Computed values

Measurements on LaGa2 (P6/mmm) find a formation enthalpy of -208 kJ/mol (give or take 0.025, by direct synthesis calorimetry). When LaGa2 in I41/amd is calculated with r2SCAN, the enthalpy of formation is -0.80 eV/atom.
We ran r2SCAN on La4Al in I4/m and found that its enthalpy of formation is -0.16 eV/atom.
When LaPd2Al10 in Fmmm is calculated with r2SCAN, the enthalpy of formation is -0.44 eV/atom.
We ran r2SCAN on GaCr3TiSe8 in R3m and found that its enthalpy of formation is -0.94 eV/atom.